DFT results

Within r2SCAN+rVV10, ZnAlSbTe (space group P3m1) is found to have an energy of formation of -0.4 eV per atom.
Within r2SCAN, RuPo2 (space group Pnnm) is found to have a volume of 26 Å³ per atom.
Within r2SCAN+rVV10, the sodium calcium silicide Na2CaSi4 (space group R-3m, rhombohedral) is found to have a density of 1.95 g/cm³, an energy above competing phases of 42 meV/atom, a cohesive energy of 3.58 eV/atom and a states at Fermi level of 0.12 per eV per atom.
The (011) face of silver tantalum sulfide Ag3TaS4 (space group Pnma, orthorhombic) was studied in r2SCAN+rVV10, where its surface energy equals 0.3 J/m².
Within HSE06, the platinum tin oxide PtSn2O6 (space group P42/mnm, tetragonal) (temperature: 300) is found to have a lattice thermal conductivity in its best direction at 300 K by the Boltzmann equation in HSE06 of 54.20 W/(m K), a mean lattice thermal conductivity with one isotope of each element at 300 K by the Boltzmann equation in HSE06 of 43.21 W/(m K), a share of the heat-carrying phonons' scattering that is by four-phonon collisions at 300 K by the Boltzmann equation in HSE06 of 4.3 %, a free path beyond which half of the heat is carried at 300 K by the Boltzmann equation in HSE06 of 117.4 nm, a lattice thermal conductivity along a at 300 K by the Boltzmann equation in HSE06 of 34.81 W/(m K) and a lattice thermal conductivity along b at 300 K by the Boltzmann equation in HSE06 of 34.81 W/(m K).
In experiments on ZnSiO3 (R-3), the density is 5.253 g/cm³ (ilmenite, X-ray density, powder X-ray diffraction). Within r2SCAN, ilmenite-type ZnSiO3 is found to have a density of 5.24 g/cm³, an energy above competing phases of 115 meV/atom and a cohesive energy of 5.31 eV/atom.
the Cs-Zr-Bi compound Cs2ZrBi2 (space group Ibam, orthorhombic) (temperature: 300) was studied in r2SCAN, where its lattice thermal conductivity along c at 300 K by the Boltzmann equation in r2SCAN equals 1.06 W/(m K).
In the lab, GaSe (hexagonal, layered) shows a density of 5.03 g/cm³. In the lab, GaSe (ε, P-6m2) shows a smallest direct gap of 2.03 eV (single crystal, optical absorption). GaSe (space group R-3m) was studied in HSE06, where its calculated least direct gap equals 2.61 eV and its density equals 3.54 g/cm³.
Within r2SCAN, ZnSc8Hf4Zr2N15 (space group C2/m, monoclinic) is found to have an energy of formation of -2.0 eV per atom.
Within r2SCAN, the bismuth titanium oxide Bi2Ti2O7 (space group Ima2, orthorhombic) is found to have a net moment of 0.0 μB per atom.
the silver indium aluminum telluride Ag2InAlTe4 (space group I-4, tetragonal) was studied in HSE06, where its calculated least direct gap equals 1.47 eV.
RbKTiMoN4 (space group Pca21, orthorhombic) was studied in r2SCAN, where its net moment equals 0.0 μB per atom.
Rb3NaEr2(IO3)F9 (space group R3m, rhombohedral) was studied in r2SCAN, where its density equals 4.75 g/cm³ and its energy above competing phases equals 74 meV/atom.
In experiments on ZrO2 (P21/c), the volume is 11.74 Å³/atom (diffraction). Within r2SCAN, orthorhombic-I ZrO2 (space group Pbca) is found to have a volume of 11 Å³ per atom.
Within r2SCAN, at 300 K with vibrations, Ac3Au3As4 (space group I-43d) is found to have a volume at 300 K with vibrations by r2SCAN of 26.06 Å³ per atom.
Within phonons alone in r2SCAN, at 300 K, Mg2B2N (space group R-3m, rhombohedral) (spin-orbit: if heavy) is found to have a phonon-limited resistivity at 300 K of 18.10 μΩ cm and a mean free path of electrons at 300 K in r2SCAN, with any correction for spin-orbit coupling of 6.5 nm.
Ag3TaTe4 (space group P-43m) (temperature: 300) was studied in Boltzmann equation in PET-MAD, on a structure that the potential relaxed and DFT didn't, where its share of the lattice thermal conductivity that is tunnelling between modes at 300 K by the Boltzmann equation in a learned potential equals 10.46 %, its share of the heat-carrying phonons' scattering that is by four-phonon collisions at 300 K by the Boltzmann equation in a learned potential equals 44.9 %, its free path beyond which half of the heat is carried at 300 K by the Boltzmann equation in a learned potential equals 21.2 nm, its lattice thermal conductivity along a at 300 K by the Boltzmann equation in a learned potential equals 0.70 W/(m K), its lattice thermal conductivity along b at 300 K by the Boltzmann equation in a learned potential equals 0.70 W/(m K) and its lattice thermal conductivity along c at 300 K by the Boltzmann equation in a learned potential equals 0.70 W/(m K).
Within derived from Eliashberg theory (on r2SCAN's linear response, with PBEsol's spin-orbit correction), the titanium tantalum nitride Ti3TaN4 (space group Pm-3m, cubic) (spin-orbit: if heavy) is found to have a depairing current density without defects of 398 MA/cm².
the strontium lead selenide SrPb4Se5 (space group R-3m, rhombohedral) was studied in r2SCAN+rVV10, where its bulk modulus equals 53 GPa.
AgCu4CdSn2Te4Se4 (space group P-42m, tetragonal) was studied in r2SCAN with the coupling to phonons, where its Sommerfeld coefficient γ in r2SCAN equals 15.46 mJ/(mol K²).
the Sc-Ti-Ni compound ScTiNi2 (space group P4/mmm, tetragonal) was studied in LDA, where its repulsion by spin fluctuations μₛ equals 0.22.
the lithium magnesium hydride LiMgH3 (space group Pnma, orthorhombic) was studied in HSE06, where its net moment equals 0.0 μB per atom.
1T-GeS2 was studied in r2SCAN+rVV10, where its net moment equals 0.0 μB per atom.
Within r2SCAN+rVV10, the cadmium zinc selenide Cd4ZnSe5 (space group R3m, rhombohedral) is found to have a density of 5.56 g/cm³, an energy above competing phases of 17 meV/atom and a cohesive energy of 2.77 eV/atom.
K5Cu2Cd4W4Te8Cl15 (space group R3, rhombohedral) was studied in HSE06, where its calculated band gap equals 1.2 eV.
Within r2SCAN+D4 with independent particles and HSE06's gap, where absorption reaches 1 per μm, GaGeSe (space group P-3m1, trigonal) is found to have a photon energy at which absorption reaches 1 per μm of 1.26 eV.
Within r2SCAN+DMFT at 600 K with J = 1.2 eV and a fixed double counting, antiperovskite Mn3HgN (j: 1.2, double counting: fixed, bands: r2scan, kelvin: 600) is found to have a resistivity's change with a tenth of the assumed scattering rate of 1 %, a paramagnet's power factor at 600 K by DMFT of 0.0 μW/(cm K²) and a paramagnet's electronic thermal conductivity at 600 K by DMFT of 6.7 W/(m K).
the magnesium gallium sulfide MgGa2S4 (space group R-3m, rhombohedral) was studied in G0W0@r2SCAN (with r2SCAN's spin-orbit coupling added), where its calculated least direct gap by G0W0 with spin-orbit coupling equals 2.99 eV and its calculated excess of the least direct gap over the band gap by G0W0 with spin-orbit coupling equals 0.00 eV.
Within r2SCAN+rVV10, Hf2As3Se (space group P4mm, tetragonal) is found to have a shear modulus of 68 GPa and a Young's modulus of 173 GPa.
The (112) surface of LiThSb2 (space group P4/nmm) was studied in r2SCAN+rVV10, where its surface energy equals 1.0 J/m².
L12 MgAl3 (spin-orbit: if heavy) was studied in anisotropic Eliashberg theory in r2SCAN, where its superconducting temperature by anisotropic Eliashberg theory in r2SCAN, with any correction for spin-orbit coupling equals 0.4 K.
the cadmium arsenide CdAs2 (space group P41212, tetragonal) was studied in r2SCAN+rVV10, where its volume equals 27 Å³ per atom.